First-principles data

| Crystal | Symmetry | System | experiment | Theory | Remark | Result |
|---|---|---|---|---|---|---|
| Pb2BiTaO6 | Pmm2 | - | - | HSE06@PBE | - | calculated band gap 2.31 eV |
| hexagonal Pt1 Ru5 | P-6m2 | - | - | GGA-PBEsol | - | a-axis lattice constant 2.701 angstrom; c lattice constant 12.91 angstrom; mass per unit volume 14.26 g/cc; ⟨d_NN⟩ 2.613 angstrom |
| triclinic ordered Si₂.₇₅Ge₀.₂₅N₄ | P1 | - | - | PBE+D3(BJ) | - | calculated lowest direct band-gap energy E_dir 4.534 eV |
| hexagonal Ag1 Fe1 Nd1 Si3 | P-6m2 | - | - | PET-OMat-S (machine-learned potential) | - | lowest ω_opt(Γ) (< 0 if imaginary) 49.66 cm⁻¹ |
| hexagonal Co2 Fe1 | P-6m2 | +2.4% biaxial strain in (0001), no Poisson relaxation | - | GGA-PBEsol | - | calculated band gap 0.00 eV |
| gamma-lithium metaaluminate | - | +1% (001) biaxial strain | unstrained LiAlO2 (P41212): volume = 10.52 Å³/atom (diffraction) | PET-OMAD-S (machine-learned potential) | - | volume 10.6 A^3/atom |
| δ′-niobium(III) nitride | P6₃/mmc | -1% (0001) biaxial strain | - | GGA-PBE | - | N(E) within ~0.2 eV of E_F 0.188 states/eV per atom; average electron speed at the Fermi level 4.656 10⁵ m/s; strain-induced change in total energy 4.998 meV/atom; mean in-plane stress σ_∥ (positive = tensile) -7.394 GPa |
| hexagonal Au1 Ge1 Lu1 | P6₃mc | -0.5% strain applied along the [0001] axis | unstrained Au1 Ge1 Lu1 (P63mc): volume = 19.68 Å³/atom (diffraction) | GGA-PBE | - | volume 20.4 A^3/atom |
| trigonal C2 Si1 Ti1 | P3m1 | - | - | PET-OMAD-S (machine-learned potential) | without LO-TO splitting | ω_max(Γ) 826 cm⁻¹ |
| cubic praseodymium(III) nitride | Fm-3m | - | - | r²SCAN | doubtful: the cell isn't fully relaxed | electronic density of states at the Fermi level N(E_F) 4.616 states/eV per atom; average electron speed at the Fermi level 0.395 10⁵ m/s; spin polarization near the Fermi level 97.97 %; maximum local spin moment 1.786 μ_B |
| monoclinic F2 O1 Sn2 | C2/m | -2.25% strain applied along the [001] axis | - | GLLB-SC | - | calculated band gap 4.02 eV |
| orthorhombic Ag1 Au1 S1 | Cmcm | - | - | GGA-PBE | - | calculated lowest direct band-gap energy E_dir 0.413 eV |
| Sr2Ca2Ni3F14 | P-62m | - | - | PBE+U | - | maximum local spin moment 1.840 μ_B |
| trigonal ordered MoS₀.₅Se₁.₅ | P-3m1 | 5% unlike-species pairs, P-3m1 ordering | - | PET-OMat-S+D3(BJ) (machine-learned potential) | - | formation enthalpy -0.76 eV per atom |
| monoclinic Cd1 Cu2 O4 Sn1 | C2/m | -2.4% (100) biaxial strain | - | GGA-PBEsol | - | strain-induced change in total energy 9.413 meV/atom; mean in-plane stress σ_∥ (positive = tensile) -4.432 GPa |
| Fe2Co3PdNi2 | Pmm2 | +1.2% shear strain between [001] and [010] | - | MACE-MPA-0 (machine-learned potential) | - | strain-induced change in total energy 0.619 meV/atom; shear component of the stress tensor 1.386 GPa |
| cubic N1 Sc3 Y1 | Pm-3m | - | - | PET-OMat-S (machine-learned potential) | - | longitudinal sound velocity v_l (polycrystalline) 5.090 km s⁻¹; polycrystalline shear wave velocity 2.447 km s⁻¹; Θ_D (elastic) 301.1 K |
| tetragonal Pt1 Y2 Zn1 | P4/mmm | - | - | GGA-PBE | - | lowest ω_opt(Γ) (< 0 if imaginary) 81.34 cm⁻¹ |
| tetragonal bismuth iron oxide | - | +1.6% biaxial strain in (001), no Poisson relaxation | - | rev-vdW-DF2 | - | m_e* 2.01 m_0 |
| orthorhombic Ag3 Pd3 Sn2 | Pmm2 | - | - | rSCAN | - | formation enthalpy -0.23 eV per atom |
| MgO | Fm-3m | -2.4% biaxial strain in the (001) plane | unstrained MgO (cubic, Fm-3m): electronic permittivity = 2.964; unstrained MgO (periclase, Fm-3m): refractive index = 1.735 (at 589 nm) | GGA-PBE | - | lowest ω_opt(Γ) (< 0 if imaginary) 306.7 cm⁻¹; relative permittivity ε_r (electronic contribution, averaged over directions) 3.123; long-wavelength refractive index n_∞ averaged over polarisation directions 1.767; optical anisotropy Δn (n_e − n_o) 0.029 |
| orthorhombic Mg2 Pb1 S1 Se2 | Cmc2₁ | - | - | r²SCAN | - | volume 28.5 A^3/atom |
| InBr | Cmcm | - | - | LDA | - | bulk modulus B_0 27 GPa |
| cubic I6 Na3 Sc1 | Fm-3m | - | - | HSE | - | calculated band gap 3.32 eV |